DFT results

Within GGA-PBE, the magnesium zinc oxide MgZn$_{3}$O$_{4}$ (Amm2) (-2% uniaxial strain along [010]) is found to have a length of lattice vector a of 3.322 Å, a cell parameter along the b axis of 7.770 Å, a unit-cell parameter c of 7.930 Å, a theoretical density of 4.616 g cm⁻³, an avg. NN distance r$_{NN}$ of 1.967 Å and a shortest center-to-vertex distance in the Zn coordination polyhedron of 1.968 Å.
Experiment gives unstrained CaF2 (Fm-3m) a volume of 13.59 Å³/atom (diffraction). Within PET-OMat-S+D3(BJ) (machine-learned potential), CaF2 (Fm-3m) (-1.2% biaxial strain in the (001) plane) is found to have an average volume per atom of 13.4 Å3/atom.
In the lab, ZrTiSe4 (P2/m) shows a volume of 23.13 Å³/atom (diffraction). Within r²SCAN, ZrTiSe4 (P-4m2) is found to have an average volume per atom of 22.8 Å3/atom.
Within GGA-PBEsol, CuGe$_{4}$Se$_{2}$Te$_{3}$ (Cm) is found to have an average nearest-neighbor distance at the 6-coordinate Cu site of 2.779 Å.
Within GGA-PBEsol, MoAlB MAB phase (at 15 GPa) is found to have an electronic DOS in a window of about ±0.2 eV centered on the Fermi energy of 0.223 states/eV per atom.
Within GGA-PBEsol, the zirconium niobium carbide ZrNbC$_{2}$ (P4/mmm) (on the lattice of TiNbC2) is found to have a computed band-gap energy of 0.00 eV.
TiWS$_{3}$Se (P3m1) was studied in GFN1-xTB (tight binding), where its bulk modulus K equals 60 GPa.
Au$_{2}$H$_{2}$PCl (Pm) was studied in optB88-vdW, where its electron effective mass equals 0.25 mₑ.
the copper indium aluminum oxide Cu$_{2}$InAlO$_{4}$ (P2/m) (-2.4% biaxial strain in the (001) plane) was studied in GW (G0W0@PBE), where its computed min. direct gap equals 2.221 eV.
the gallium aluminum phosphide GaAl$_{2}$P$_{3}$ (C222) (-3% biaxial strain in the (010) plane) was studied in PET-MAD-S 1.6+D3(BJ) (machine-learned potential), where its E$_{strained}$ − E$_{unstrained}$ equals 15.43 meV per atom and its ⟨σ$_{∥}$⟩ (tension positive) equals -4.271 GPa.
Within GGA-PBE, CuAu-ordered Ga$_{2}$AsSb (+4.5% uniaxial strain along [001], other dimensions held) is found to have an E$_{strained}$ − E$_{unstrained}$ of 12.09 meV per atom.
Within Stillinger-Weber (force field), Cd$_{4}$Zn$_{3}$SeTe$_{6}$ (R3m) is found to have a G$_{VRH}$ of 21.47 GPa, an E$_{VRH}$ of 56.18 GPa, a single-crystal elastic constant C11 of 83.85 GPa, a single-crystal elastic constant C12 of 35.79 GPa, a single-crystal elastic constant C13 of 30.85 GPa and a single-crystal elastic constant C33 of 77.71 GPa.
the strontium magnesium nitride SrMg$_{2}$N$_{2}$ (P4mm) was studied in SevenNet-l3i5 (machine-learned potential), where its G$_{VRH}$ equals 20.03 GPa, its E$_{VRH}$ equals 54.74 GPa, its single-crystal elastic constant C11 equals 150.3 GPa, its single-crystal elastic constant C12 equals 19.52 GPa, its single-crystal elastic constant C13 equals 37.02 GPa and its single-crystal elastic constant C33 equals 127.5 GPa.
Within HSE06@PBE, GaAlN2 (P3m1) (+2% biaxial strain in the (0001) plane) is found to have a computed min. direct gap of 3.924 eV.
Within GGA-PBE, PbPSe$_{3}$ (P2$_{1}$/c) is found to have an average volume per atom of 27.4 Å3/atom.
Within GGA-PBEsol, SnGe$_{2}$Si$_{3}$N$_{8}$ (C2) (-1% biaxial strain in the (001) plane) is found to have a length of lattice vector a of 9.385 Å, a cell parameter along the b axis of 6.732 Å, a unit-cell parameter c of 6.617 Å, a theoretical density of 5.030 g cm⁻³, an avg. NN distance r$_{NN}$ of 1.765 Å and a shortest center-to-vertex distance in the Sn coordination polyhedron of 1.971 Å.
Within PET-MAD-S 1.6 (machine-learned potential), BaAl4Si3 (P4/mmm) (remark: without LO-TO splitting) is found to have a maximum zone-center phonon frequency (no LO-TO splitting) of 379 cm⁻¹.
the tungsten vanadium carbide WVC$_{2}$ (Pmm2) (+2% biaxial strain in the (001) plane) was studied in GGA-PBEsol, where its average volume per atom equals 10.0 Å3/atom.
Within GGA-PBEsol, stannite Cu$_{2}$CdGeSe$_{4}$ (I-42m) is found to have an average volume per atom of 22.7 Å3/atom.
GeWO$_{5}$ (I4mm) was studied in GGA-PBE (remark: doubtful), where its electron effective mass equals 1.14 mₑ.
Measurements on unstrained GeO2 (rutile, P42/mnm) find a band gap of 4.68 eV. Within PBE0@PBE, rutile GeO$_{2}$ (+6.75% shear strain between [100] and [001]) is found to have a computed min. direct gap of 4.146 eV.
SrPbTiSnO$_{6}$ (P4$_{2}$/mmc) was studied in GGA-PBE, where its highest Γ-point phonon frequency of the simulation cell equals 786.1 cm⁻¹ and its E − E(F-43m ordering) equals 8.144 meV per atom.
Within GGA-PBEsol, the hafnium zirconium oxide HfZrO$_{4}$ (R-3m) (remark: doubtful: it includes the strain energy of another functional's geometry) is found to have an E$_{f}$ of -3.56 eV atom⁻¹.
As measured, HfTiO4 (orthorhombic, Pbcn) has a refractive index of 2.2 (film, at 550 nm, annealed, XPS Hf:Ti 0.38:0.62). HfTiO4 (P-4m2) (on the lattice of HfZrO4) was studied in GGA-PBE, where its lowest Γ-point phonon frequency excluding acoustic modes (imaginary reported as negative) equals -163.5 cm⁻¹, its relative permittivity ε$_{r}$ (electronic contribution, averaged over directions) equals 6.798, its direction-averaged n(0) equals 2.607 and its linear birefringence (e-ray index minus o-ray index) equals -0.399.
Experimentally, Bi2Pd (I4/mmm) has a volume of 24.46 Å³/atom (diffraction). the Bi-Pd compound Bi$_{2}$Pd (I4/mmm) was studied in r2SCAN+rVV10, where its average volume per atom equals 24.7 Å3/atom.
the hafnium titanium selenide HfTiSe$_{4}$ (P-3m1) (+3% uniaxial strain along [11-20], other dimensions held) was studied in r2SCAN+D3(BJ), where its E$_{strained}$ − E$_{unstrained}$ equals 7.410 meV per atom and its uniaxial tensile stress (negative in compression) equals 3.453 GPa.
Within r²SCAN, the potassium hafnium molybdenum sulfide K$_{2}$HfMoS$_{6}$ (P4/mmm) (at 6 GPa) is found to have an average volume per atom of 21.6 Å3/atom.
Within DFT-LDA, AlB$_{5}$N$_{6}$ (Cm) (+1.6% biaxial strain in the (001) plane) is found to have a computed band-gap energy of 4.59 eV.
Li2O (Fm-3m) (-1% biaxial strain in the (111) plane) was studied in GGA-PBE, where its E$_{strained}$ − E$_{unstrained}$ equals 0.826 meV per atom and its ⟨σ$_{∥}$⟩ (tension positive) equals -1.591 GPa.
the barium zirconium titanium oxide Ba$_{2}$ZrTiO$_{6}$ (Fm-3m) (+2% uniaxial strain along [001]) was studied in rigid-ion Morse (force field), where its average volume per atom equals 13.8 Å3/atom.
Within r²SCAN, K2SnBr6 (P4/mnc) is found to have an electron effective mass of 0.50 mₑ.
Experimentally, KI (Fm-3m) has a shear modulus of 6 GPa and a Young's modulus of 14 GPa. CsCl-type KI was studied in DFT-LDA, where its G$_{VRH}$ equals 9.57 GPa, its E$_{VRH}$ equals 24.59 GPa, its single-crystal elastic constant C11 equals 43.16 GPa, its single-crystal elastic constant C12 equals 7.01 GPa and its single-crystal elastic constant C44 equals 6.07 GPa.